According to DFT (r2SCAN), B1 AlN (under biaxial strain of -1.6% in the (111) plane) (remark: without LO-TO splitting) has a top zone-centre optical mode of 514 1/cm. Experiment gives AlN (F-43m) a highest zone-centre phonon of 646 cm⁻¹ (film, infrared spectroscopic ellipsometry).
According to revPBE, alpha-ClCs (under biaxial strain of +0.5% in the (001) plane) (remark: without LO-TO splitting) has a top zone-centre optical mode of 66 1/cm. Experimentally, ClCs (Pm-3m) has a highest zone-centre phonon of 101 cm⁻¹ (film, far-infrared transmission).
According to DFT (PBEsol), rock-salt CTi (remark: without LO-TO splitting) has a top zone-centre optical mode of 540 1/cm.
At the DFT-LDA level, wurtzite CdS (P63mc) (-1.6% biaxial strain in the (0001) plane) (remark: without LO-TO splitting) shows a top zone-centre optical mode of 309 1/cm. In the lab, CdS (F-43m) shows a highest zone-centre phonon of 246 cm⁻¹ (film, 4.1 nm, 100 K, in situ resonant Raman).
At the MACE-MPA-0+D3(BJ) (machine-learned potential) level, H4K4NiPt (P4/mmm) (-3% uniaxial deformation along [110]) (remark: without LO-TO splitting) shows a top zone-centre optical mode of 1953 1/cm.
According to DFT (PBE), KLiNb2O6 (R3) (remark: without LO-TO splitting) has a top zone-centre optical mode of 889 1/cm.
At the DFT (PBEsol) level, CrMoO6 (P4mm) (remark: without LO-TO splitting) shows a top zone-centre optical mode of 1048 1/cm.
According to PET-OMat-S+D3(BJ) (machine-learned potential), HgS3SeZn3 (P3m1) (remark: without LO-TO splitting) has a top zone-centre optical mode of 337 1/cm.
At the DFT (r2SCAN) level, Ge2N8Si3Sn (Pm) (+2.4% biaxial strain parallel to (010), zero out-of-plane strain) (remark: without LO-TO splitting) shows a top zone-centre optical mode of 1008 1/cm.
According to MACE-MPA-0 (machine-learned potential), As4GaIn3 (R3m) (remark: without LO-TO splitting) has a top zone-centre optical mode of 233 1/cm.
According to PBEsol+D3(BJ), CdI2-type Cl2Mg (under biaxial strain of +0.5% in the (0001) plane) (remark: without LO-TO splitting) has a top zone-centre optical mode of 368 1/cm.
At the DFT (r2SCAN) level, zinc-blende InSb (F-43m) (+1.5% biaxial strain in the (001) plane) (remark: without LO-TO splitting) shows a top zone-centre optical mode of 171 1/cm. Experimentally, unstrained InSb (F-43m) has a highest zone-centre phonon of 184.8 cm⁻¹.